Calculated properties

Cd1 Mg4 Mn3 S4 Te4 in Cm; SevenNet-0 (machine-learned potential); V/N 27.9 Å^3/atom
Al1 Cu3 Ti2 in P6_3/mmc; PBEsol; V/N 13.7 Å^3/atom
Ba1 Mo1 O8 V2 in C2/m; r²SCAN; V/N 16.0 Å^3/atom
Pd1 S1 Sn1 in Pca2_1; SCAN+rVV10; V/N 19.2 Å^3/atom
Hf1 Ir4 Ni4 Zr3 in Cm; HSE06; V/N 15.7 Å^3/atom
O3 Pb1 Si1 in Pm-3m; PBEsol; V/N 10.2 Å^3/atom; vs lab value: O3 Pb1 Si1 (P2/c): volume = 14.79 Å³/atom (diffraction)
Ni1 Rh1 Ru4 in P3m1; PET-OMat-S (machine-learned potential); V/N 13.4 Å^3/atom
N4 V2 Zr1 in Cmcm; PET-OMat-S (machine-learned potential); V/N 9.8 Å^3/atom